Simulation summary

Calculations on the reaction O-H* + AlMe2(OiPr) → O-AlMe(OiPr)* + CH4 (AlMe2(OiPr) = isopropoxodimethylaluminium) on non-crystalline Al$_{2}$O$_{3}$ with 7.2 surface OH groups per square nanometer (1.11 nm² periodic slab model) with r2SCAN+rVV10 (remark: not checked against measurements; one patch of a glass that a learned potential made; the slab has a lower form) yield an energy of the adsorbed products relative to the separated reactants of -3.39 eV, a ΔE$_{r}$ for non-interacting reactants going to non-interacting products of -3.25 eV and a ΔE$_{des}$ (gaseous product) of 0.13 eV.
With r2SCAN+rVV10, we obtain for polar orthorhombic (Pca21) HfO2 with La on 18.8% of the cation sites and compensating vacancies on 4.69% of the O sites (stress-free, one quasi-random Hf26La6O61 cell, single domain, axis 1 the long one and 3 along the polarization as counted from fluorite) (remark: not checked against measurements; the polar phase is strongly distorted) a d$_{33}$ of -1.6 pm/V, a d$_{31}$ of -2.3 pm/V, a d$_{32}$ of -0.6 pm/V, a d$_{15}$ of 1.7 pm/V, a d$_{24}$ of 4.9 pm/V and a d$_{33,f}$ with in-plane substrate clamping, along c of -2.57 pm/V.
With r2SCAN, we obtain for an O atom (bonded to 3 In and 1 Zn; 2.86 Å from the defect) at interstitial H (charge -1; as H on metal; nearest metals In at 1.8 Å, Ga at 2.2 Å, Zn at 2.3 Å, In at 3.1 Å and In at 3.3 Å) in amorphous phase of In-Ga-Zn-O with 3:1:2 cation stoichiometry (remark: such values missed their lab check; a learned potential made the glass; usually not the lowest form at this charge) a ¹⁷O C_Q of 2.32 MHz and an EFG asymmetry parameter η of 0.05.
With r2SCAN, we obtain for tetragonal MoNi$_{4}$ in I4/m, #87 (r2SCAN lattice parameters and atomic positions) a ρ₀λ product along a (constant mean free path approximation) of 12.1 ×10⁻¹⁶ Ω m², a product of bulk resistivity and electron mean free path for current along c, with constant mean free path of 8.88 ×10⁻¹⁶ Ω m² and a resistivity-mean free path product ρλ in the constant-λ approximation (from the orientationally averaged conductivity) of 10.8 ×10⁻¹⁶ Ω m².
Calculations on the dissociation of adsorbed Si$_{2}$H$_{6}$ into adsorbed SiH$_{3}$SiH$_{2}$ and H on O-precovered Ru(0001) (11.8 O atoms per nm²) (periodic surface cell of 1.02 square nanometres) with harmonic transition-state theory on r2SCAN+rVV10//rev-vdW-DF2 (remark: the same calculation in rev-vdW-DF2 missed its lab check on clean surfaces' barriers) yield a log10 of the reverse rate constant in s⁻¹ at 300 °C, per site at unit coverages of 5.9.
With r2SCAN+rVV10 + transition-state theory with a kT/h prefactor, we obtain for intact Zn–O bond near the amorphous Al$_{2}$O$_{3}$/amorphous InGa$_{3}$Zn$_{2}$O$_{8}$ interface (0.5 Å into the amorphous InGa3Zn2O8 from interface 2, total charge 0, reaction: among the atoms of Zn-O + H2O, a step that breaks O-Al, Al-O and O-H and forms In-O, O-Al and O-H) (remark: one path at one site in one model; a more direct path may be much lower; not checked against measurements) a log10 of the ZPE-corrected forward rate constant in s⁻¹ at 125 °C of 7.3, a log10 of the ZPE-corrected forward rate constant in s⁻¹ at 400 °C of 9.8, a common logarithm of the zero-point-corrected back-reaction rate in s⁻¹ at 125 °C of 10.2 and a common logarithm of the zero-point-corrected back-reaction rate in s⁻¹ at 400 °C of 11.5.
With rev-vdW-DF2 with spin-orbit coupling, we obtain for a 5-layer stack of WSe2 in AbA BcB AbA BcB CaC stacking (stacking written from the bottom layer up, anion sites capitalized) (remark: not checked against measurements) an atom-averaged electrostatic potential of layer 2 minus that of layer 1 (counting from the bottom) of -40.2 mV, an atom-averaged electrostatic potential of layer 3 minus that of layer 2 (counting from the bottom) of 49.2 mV, an atom-averaged electrostatic potential of layer 4 minus that of layer 3 (counting from the bottom) of -51.4 mV and an atom-averaged electrostatic potential of layer 5 minus that of layer 4 (counting from the bottom) of -61.3 mV.
With rev-vdW-DF2, we obtain for H_Al in NiAl(110) (Al/Ni-terminated, site depth 4.2 Å) (H sits at the side of the vacancy, whose formation is included) (remark: this method missed its lab check on pure metals) a substitution energy (H taken from gaseous ½ H2, Al returned to solid Al) of 2.57 eV.
With transition-state theory on r2SCAN+rVV10, we obtain for the reaction Si-Si + HF → Si-F + H-Si of one molecule with one Si-Si bond in amorphous SiC:H with a hydrogen content of 42 at.% (simulation cell Si$_{40}$C$_{44}$H$_{60}$) (for a typical Si–Si bond of 2.48 Å, with 3 C and 1 Si neighbors on the attacked atom and 3 C and 1 Si on the leaving atom, whose other bonds make angles of 99°, 107° and 110° with this bond) (remark: not checked against measurements; the glass is a bond-switching model; other bonds change too; the highest of 2 saddles; no tunnelling or back reaction) a log10 of the pre-exponential factor in s⁻¹ at 25 °C, including the zero-point contribution of 13.4, a log10 of the rate constant in s⁻¹ from the pre-reaction complex at 400 °C of -3.8, a log₁₀ k$_{eff}$ (effective rate per bond in s⁻¹, equilibrium with 1 bar gas, 400 °C) of -7.8, a log10 of the pre-exponential factor in s⁻¹ at 400 °C, including the zero-point contribution of 12.6, a log10 of the rate constant in s⁻¹ from the pre-reaction complex at 900 °C of 2.9 and a log₁₀ k$_{eff}$ (effective rate per bond in s⁻¹, equilibrium with 1 bar gas, 900 °C) of -2.2.
With scalar-relativistic MP2, we obtain for a neutral Ni atom interacting with a neutral Ru atom in vacuum (lowest state found, head-on (180° c.m. scattering), c.m. energies) (remark: not checked against measurements) a distance of closest approach at 1000 eV of 0.604 Å and a distance of closest approach at 3000 eV of 0.4295 Å.
Calculations on amorphous indium gallium oxide (2:1 In:Ga) with one O replaced by N (parent site O, CN = 3: Ga (1.90 Å), In (2.03 Å), In (2.18 Å)) with r2SCAN (remark: a learned potential made the glass; not checked against measurements, and a related check on crystals missed; a single hole may be bound too weakly; one site in one model) yield an E$_{c}$ − ε(0/+) of 0.09 eV, an E$_{c}$ − ε(-/0) of -0.14 eV, an ε(0/+) − E$_{v}$ of 1.28 eV and an ε(-/0) − E$_{v}$ of 1.52 eV.
With RPBE, we obtain for tetragonal Ag$_{2}$Ge$_{2}$Sr in I4/mmm, #139 an a-axis lattice constant of 4.5715 Å and a c-axis length of 11.0047 Å. In the lab, it shows a = 4.45, c = 10.85 Å (single crystal, single-crystal X-ray diffraction).
With HSE06, we obtain for Hf on As's site in monoclinic As2Se3 in P21/c (on the 4e site with 3 Se neighbours at a mean 2.42 Å) a shortest Hf–Se separation, defect charge +1 of 2.51 Å, a displacement of Hf from the lattice site in charge state +1 of 0.63 Å, a shortest Hf–Se separation, defect charge 0 of 2.60 Å, a displacement of Hf from the lattice site in charge state 0 of 0.72 Å, a shortest Hf–Se separation, defect charge -1 of 2.60 Å and a displacement of Hf from the lattice site in charge state -1 of 0.67 Å.
With r2SCAN, we obtain for sulfur substituting for oxygen (S$_\text{O}$) in baddeleyite-type HfO$_{2}$ (0 charge state, on the oxygen site with 3 hafnium neighbors between 2.04 and 2.14 Å) a q$_{Bader}$(Hf) averaged over 2 atoms 2.4 Å from the defect center of 2.54 e, a Hf Bader charge (one atom, 2.5 Å from the defect center) of 2.58 e, a partial charge q from Bader analysis of one O atom 2.7 Å away from the defect center, the lower in signed value of 2 types there of -1.35 e, an O QTAIM charge (single atom, 2.7 Å from the defect centre, higher-valued of 2 site types there) of -1.29 e, a partial charge q from Bader analysis of one O atom 2.8 Å away from the defect center, the lower in signed value of 2 types there of -1.35 e and an O QTAIM charge (single atom, 2.8 Å from the defect centre, higher-valued of 2 site types there) of -1.29 e.
With detailed balance with unit sticking on RPBE//rev-vdW-DF2, we obtain for HCN/TaSi$_{2}$(10$\bar{1}$2) (Si-terminated) (remark: the same calculation in rev-vdW-DF2 missed its lab check on binding energies) a log10 of the desorption rate constant in s⁻¹ at 200 °C of 4.8, a log10 of the desorption rate constant in s⁻¹ at 300 °C of 7.0 and a log10 of the desorption rate constant in s⁻¹ at 400 °C of 8.5.
Calculations on gaseous FeCl(CO)3 (name: tricarbonylchloroiron) with ωB97M-V without VV10//ωB97X-D3(BJ) (remark: a ground state's spin is unsure) yield a μ$_{tot}$ of 3.21 D.
Calculations on the gas-phase dissociative electron attachment e⁻ + HfF4(NMe3) → HfF3(NMe3) + F⁻ with B2GP-PLYP-D3(BJ)//ωB97X-D3(BJ) (remark: not checked against measurements) yield a 0 K thermochemical limit for the reaction of 3.71 eV.
With HSE06 on r2SCAN geometries, we obtain for a Ga atom (bonded to 5 O at 1.86 to 2.11 Å) in amorphous InGaZnO$_{4}$ (quenched, defect-free, sample ID 6) (remark: such values missed their lab check; a learned potential made the glass) a ⁷¹Ga NMR quadrupolar coupling parameter C_Q of 22.5 MHz.
With r2SCAN, we obtain for (111) cleavage through a layer of substitutional Mg on Si sites in cubic Si in Fd$\bar{3}$m, #227 (magnesium sheet concentration 1.95/nm², equivalent to 1 in every 4 primitive planar cells, neutral supercell, split at an interlayer distance of 2.36 Å) (remark: on a k-mesh that may miss the band edges) a calculated bandgap at a rigid opening displacement of 0.25 Å of 0.00 eV, a calculated bandgap at a rigid opening displacement of 0.45 Å of 0.00 eV, a calculated bandgap at a rigid opening displacement of 0.59 Å of 0.00 eV, a calculated bandgap at a rigid opening displacement of 0.65 Å of 0.00 eV, a calculated bandgap at a rigid opening displacement of 0.9 Å of 0.00 eV and a calculated bandgap at a rigid opening displacement of 1.4 Å of 0.00 eV.
With TASK, we obtain for interstitial H near the interface of Al2O3 on 4H-SiC(0001) (1.2 Å into the amorphous Al2O3 from interface 1, the Si face, (0001), of 4H-SiC against Al2O3, bonded to 1 O at charge +1, bonded to 2 Al at charge -1) (remark: one site in one model; shallow levels aren't counted; includes a wider rearrangement of the stack; its depth differs with its charge) a stable charge state q at E$_{F}$ = E$_{V}$ (4H-SiC) of 1 e and an equilibrium charge state at E$_{F}$ = E$_{C}$ in 4H-SiC of -1 e.
Calculations on a primary Ge recoil in cubic GeSi in F$\bar{4}$3m, #216 (E$_{recoil}$ = 24.8 eV, single run, T = 0 K, N = 144 atoms, CN = 4 (Si), PKA direction [0.75 0.4 1], 54° off the PKA→Si bond vector, impact parameter b = 1.3 Å to Ge 3.7 Å ahead) with r2SCAN (remark: not checked against measurements; may depend on the cell's size, as an interstitial ended nearer an image of its vacancy) yield an excess energy of the relaxed damaged cell over the undamaged cell of 6.66 eV.
Calculations on Pt5GaP in P4/mmm (r2SCAN structure) with r2SCAN+SOC (remark: the lattice has imaginary phonons at 295 K in one or more functionals) yield an average carrier speed at the Fermi level of 6.28 ×10⁵ m/s.
With r2SCAN on r2SCAN+rVV10 geometries, we obtain for the reaction Ti-O + NH3 → Ti-NH2 + H-O of one molecule with one Ti-O bond in amorphous TiO2 (at one 1.92 Å bond picked as typical, with the attacked Ti bonded to 6 O, and the leaving O to 3 Ti at angles of 97° and 155° to the bond) (remark: barely checked against measurements; a learned potential made the glass; other bonds change too; probably about 0.2 eV too low, to judge by coupled cluster on molecules; the search is unsure in glasses with a metal; the attacked bond doesn't fully break) an E$_{TS}$ (vs. free gas + empty glass) of 2.41 eV and a reaction barrier measured from the molecule's most stable state beside the bond of 0.51 eV.
With ωB97M-V/SMD//B3LYP-D4, we obtain for the aqueous cleavage of the Si-N bond of Si(NH2)2F-NHSiH3 (a cluster model of silicon nitride) by F⁻ (no further explicit waters, etchant at 1 mol/L, associative path) (remark: this method missed its lab check; with so few waters the separated reactants lie too high, so the etchant seems too reactive) a Gibbs free energy of the reactant complex relative to the separated reactants at 25 °C of -3.4 kJ/mol, a free energy of the Si–F bond-forming transition state TS1 relative to the isolated reactants at 25 °C of 12.2 kJ/mol, a Gibbs free energy of the intermediate (adduct) relative to the separated reactants at 25 °C of -56.9 kJ/mol, a ΔG of TS2 vs. separated reactants (Si–N cleavage, 25 °C) of 70.0 kJ/mol and a ΔG(separated reactants → product complex) at 25 °C of 41.1 kJ/mol.
With optB88-vdW//r2SCAN+rVV10, we obtain for the reaction [C5H9O2]* + MoCl5 → Cl* + [C5H9O2]MoCl4* at a full inhibitor layer of pivalic acid (bound by tBuCOOH → C5H9O2* + ½ H2; 3.9 per nm²), less one molecule per cell, on bare TiN(100) slab (1.78 nm² periodic slab model) (remark: not checked against measurements; from a constrained structure, not a true saddle) a TS energy relative to separated reactants of 1.27 eV.
Calculations on boron at an interstitial site (B$_\text{i}$) in 4H-CSi in P6$_{3}$mc, #186 (spin state with total moment 1 μB for defect charge 0 and 0 μB for defect charge -1) with HSE06 (remark: one charge is never the lowest (negative U); such values missed their lab check) yield an emission linewidth at 0 K for hole capture by the -1 charge state of 0.39 eV.
With CCSD(T)//ωB97X-D3(BJ), we obtain for gaseous SiEt (name: ethylsilicon) an adiabatic electron affinity of 0.90 eV.
With r2SCAN+rVV10//rev-vdW-DF2, we obtain for the dissociation of adsorbed CH$_{3}$C(CH$_{2}$)CH$_{3}$ into adsorbed CH$_{3}$C(CH)CH$_{3}$ and H on Cu(111) (remark: not checked against measurements) a ΔE$_{rxn}$ (species adsorbed separately) of 0.47 eV.
With PBEsol on r2SCAN geometries, we obtain for an extra Mg atom in organosilicate glass (SiCOH) with CH2 as a quarter of its bridges (mean over cells' lowest sites) (remark: not checked against measurements; the glass is a bond-switching model) an ε(0/2+) − E$_{v}$ of 2.35 eV.
Calculations on H_i near the a-HfO$_{2}$/a-In$_{3}$GaZn$_{2}$O$_{8}$ interface (depth of 6.3 Å in amorphous In$_{3}$GaZn$_{2}$O$_{8}$ from interface 1, 1 O neighbor(s) in charge state +1, 2 In neighbor(s) in charge state -1) with r2SCAN (remark: one site in one model; its depth differs with its charge; the same calculation in HSE06 missed its lab check) yield an effective Hubbard correlation energy U of the defect at charge 0 of -3.23 eV.
Calculations on the aqueous cleavage of the Si-O bond of SiF3-OSi(OSiH3)3 (a cluster model of SiO2) by OH⁻ (3 further explicit waters, etchant at 1 mol/L, associative path) with LC-ωPBE-D3(BJ)/SMD//B3LYP-D4 (remark: this method missed its lab check; no saddle was found, so a constrained structure stands in for it) yield a ΔG$_{TS1}$ referenced to the separate reactants (Si–O bond making and H transfer, T = 25 °C) of 38.6 kJ/mol.
With r2SCAN+rVV10, we obtain for a free-standing (001) film of 4 cation layers cut from tetragonal (P42/nmc) ZrO2 (indexed on a 3.6 × 3.6 × 5.2 Å cell, with 2 H2O taken up on each face per 26 Å² cell) (remark: not checked against measurements; the film left that phase as it relaxed, and what it became depends on the search) a mean cation–OH bond distance for 2-fold coordinated OH at the surface of 2.21 Å and an average net charge from Bader analysis of surface OH attached to 2 metal centers of -0.69 e.